Simulation summary

Crystal; Space group; System; lab value; Theory; Result
LiCuMoO4; I-4; -; -; DFT-r2SCAN; Bader charge of O -1.10 e
CsCu3Se2; C2/m; -; -; DD-r2SCANH with spin-orbit coupling; excess of the least direct gap over the band gap by DD-r2SCANH 0.00 eV
La2CoTiO6; C2/m; -; -; r2SCAN+U; energy of formation -3.24 eV/atom
La2O2NF; P-1; -; -; DFT-r2SCAN; volume 16.8 Å³/atom
SnSb2; P-3m1; -; -; DFT-r2SCAN; energy of formation 0.06 eV/atom
K2NaInP2; Ibam; -; -; r2SCAN+rVV10; net moment 0.00 μB/atom
Tl2C2O5; C2; -; -; DFT-r2SCAN; volume 17.5 Å³/atom
Mn3PtBe; R3m; -; -; DFT-r2SCAN; volume 13.1 Å³/atom
GaSe3S3Br3; C2/m; -; -; r2SCAN+D4; energy of formation -0.34 eV/atom
KTl2MoF6; Fm-3m; -; -; DFT-PBE; "largest atomic moment 1.68 μB; magnetisation 0.00 T; lead of parallel spins over the best other order 0.0 meV per magnetic atom"
BaP3; C2/m; -; -; DFT-r2SCAN; bulk modulus 46 GPa
Ta3Os; Pm-3n; interstitial copper atom; -; DFT-r2SCAN; "binding energy of one added Cu atom -3.62 eV; volume that one added Cu atom takes up 16.5 Å³; change of the cell's net moment with one Cu atom added 0.00 μB"
BaLu2O4; Pnma; -; -; DFT-r2SCAN; energy of formation -3.58 eV/atom
Sr2FeRhO6; I4/mmm; -; -; DFT-r2SCAN; "density 6.04 g/cm³; energy above competing phases 17 meV/atom; cohesive energy 5.13 eV/atom; states at Fermi level 0.25 per eV per atom"
Zr15O2; P-3; -; -; DFT-r2SCAN; energy of formation -0.67 eV/atom
Li2Hg2O3; Cmcm; -; -; DFT-r2SCAN; net moment 0.00 μB/atom
NaCl-type CsI; -; -; CsI (Pm-3m): band gap = 6.2 eV; DFT-HSE06; theoretical band gap 4.99 eV
SrNi2AlO6; P-1; -; -; DFT-r2SCAN; energy of formation -2.07 eV/atom
Zr2SiO6; C2/c; -; -; DFT-PBE; theoretical least direct gap 4.15 eV
Ti2VIn; P42/mmc; -; -; DFT-PBE; "density 6.25 g/cm³; energy above competing phases 91 meV/atom; cohesive energy 4.58 eV/atom; states at Fermi level 1.35 per eV per atom"
CsLi5Se3; P4/nmm; -; -; DFT-PBE; "density 3.38 g/cm³; energy above competing phases 16 meV/atom; cohesive energy 3.07 eV/atom"
TlAgSe; Pnma; -; formation enthalpy = -74.3 kJ/mol (298 K, EMF); vdW-DF-cx; energy of formation -0.22 eV/atom
NaMgMoF6; P-31c; -; -; r2SCAN+U; "density 3.87 g/cm³; energy above competing phases 33 meV/atom"
Sr2SiS4; P21; -; -; DFT-r2SCAN; volume 24.8 Å³/atom